compound	space group	system	theory	remark	result	measured
YbPt$_2$AuB	P4mm	-	r²SCAN	-	theoretical bandgap 0.00 eV	-
WO3	P21/c	-	r2SCANh	-	atomic volume 13.2 Å^3/atom	WO3 (P4/nmm): volume = 13.83 Å³/atom (diffraction)
Cs$_2$BiSb	P2$_1$	temperature: 300	r2SCAN+rVV10	-	LTC in the direction of easiest heat flow at 300 K from the phonon Boltzmann equation at the r2SCAN level 0.36 W/(m·K); directionally averaged lattice thermal conductivity κ$_l$ at 300 K for a monoisotopic composition (Peierls–Boltzmann equation, r2SCAN) 0.25 W/(m·K); 4-phonon to total scattering rate ratio for heat-carrying modes (phonon BTE, r2SCAN, 300 K) 13.0 %; phonon mean-free-path at a normalised accumulated thermal conductivity of 0.5 at 300 K (Peierls–Boltzmann equation, r²SCAN) 7.3 nm; r2SCAN phonon thermal conductivity in the a direction at 300 K from Boltzmann transport theory 0.19 W/(m·K); lattice thermal conductivity along the b axis at 300 K (BTE, r2SCAN) 0.36 W/(m·K)	-
Co$_2$FeAu$_3$O$_6$	C2/m	-	r2SCAN+U	-	theoretical min. direct gap 0.91 eV	-
BaOsIrB$_2$	I$\bar{4}$m2	-	r²SCAN	-	rigidity modulus 50 GPa; E-modulus 129 GPa	-
Mg2HgAs2	I41/acd	-	r²SCAN	-	atomic volume 24.7 Å^3/atom	-
Y$_3$Pd$_7$Au$_2$	P4/mmm	spin-orbit: if heavy	the Boltzmann equation for a metal (r2SCAN, scaled by Ziman's formula, with PBEsol's spin-orbit correction)	-	phonon-limited resistivity at 77 K from the Ziman formula (r2SCAN, including any spin-orbit correction) 0.82 μΩ·cm	-
RuOs3Al12	Pmm2	-	HSE	-	theoretical bandgap 0.00 eV	-
Tb$_{11}$CdCoGe$_8$Si$_3$O$_{40}$F$_2$	P$\bar{3}$m1	-	r²SCAN	-	atomic volume 10.9 Å^3/atom	-
OsBeGe	P4/nmm	(001) surface	r²SCAN	-	electron work function 4.43 eV	-
TlPb6BiNiSi6O21	P-1	-	r²SCAN	-	theoretical bandgap 2.91 eV	-
La6CuCd2	P-62m	-	GGA-PBEsol	-	B$_0$ 41 GPa	-
Tb$_4$Ga$_2$O$_9$	P2$_1$/c	temperature: 300	Boltzmann equation in PET-OMat, on a structure that the potential relaxed and DFT didn't	-	average lattice thermal conductivity at 300 K from the Boltzmann transport equation with a machine-learned potential 1.90 W/(m·K); highest principal lattice thermal conductivity at 300 K from the Peierls–Boltzmann equation with a machine-learned force field 2.19 W/(m·K); MLIP-BTE phonon thermal conductivity at 300 K, minimised over all directions 1.54 W/(m·K); κ$_L$,max/κ$_L$,min at 300 K (MLIP, BTE) 1.42; MLIP-BTE average κ$_{lat}$ at 300 K with no isotope scattering 1.90 W/(m·K); MLIP-BTE average phonon linewidth normalized by frequency at 300 K 3.70 %	-
RuO2H	P21	-	r2SCAN+DMFT at 600 K	-	sensitivity of the electrical resistivity to a factor-of-ten decrease in the assumed scattering rate 78 %	-
NdWN$_3$	Pna2$_1$	-	r2SCANh	4f moments left out	magnetization M 0.00 Bohr magnetons per atom	-
LaLu$_3$Ti$_4$O$_{14}$	R32	-	GGA-PBEsol	-	magnetization M 0.00 Bohr magnetons per atom	-
Zr4O5N2	I4cm	-	r²SCAN	-	r2SCAN phonon thermal conductivity in the a direction at 300 K from Boltzmann transport theory 6.53 W/(m·K); lattice thermal conductivity along the b axis at 300 K (BTE, r2SCAN) 6.53 W/(m·K); lattice thermal conductivity along the c axis at 300 K (BTE, r2SCAN) 6.96 W/(m·K); phonon mean-free-path at a normalised accumulated thermal conductivity of 0.5 at 300 K (Peierls–Boltzmann equation, r²SCAN) 80.0 nm; directionally averaged lattice thermal conductivity κ$_l$ at 300 K for a monoisotopic composition (Peierls–Boltzmann equation, r2SCAN) 6.70 W/(m·K); 4-phonon to total scattering rate ratio for heat-carrying modes (phonon BTE, r2SCAN, 300 K) 5.2 %	-
PrNi$_5$P$_2$	Immm	-	r²SCAN	4f moments left out	magnetization M 0.00 Bohr magnetons per atom	-
FeCo$_4$Al$_3$	P4/mmm	-	r²SCAN	-	heat of formation -0.45 eV/atom	-
SrThOs$_4$Si$_4$	P4/mmm	-	r²SCAN	-	magnetization M 0.00 Bohr magnetons per atom	-
Sc5S4Cl2	P-3m1	-	linear response in PBEsol	-	λ$_e$-ph 0.70	-
Tm$_{15}$H$_4$O$_{15}$F$_{11}$	P3m1	-	r²SCAN	-	pressure derivative of the highest zone-centre vibrational frequency 24.87 cm⁻¹ per GPa; mode Grüneisen parameter of the highest-frequency zone-center phonon 2.54; pressure derivative of the highest Raman-active phonon frequency 24.87 cm⁻¹ per GPa; minimum Grüneisen parameter of zone-center modes above 50 cm⁻¹ 0.42; hydrostatic bulk modulus 123 GPa; maximum phonon frequency ω$_{max}$ at the Gamma point (no NAC) 1199 cm^-1	-
Cu$_4$Se$_3$S	P3m1	-	r2SCAN+rVV10, from the optical spectrum	-	Drude plasma frequency 3.89 eV	-
ScMgCu$_2$	Fm$\bar{3}$m	-	r²SCAN	-	intrinsic resistivity at 300 K 13.7 μΩ·cm	-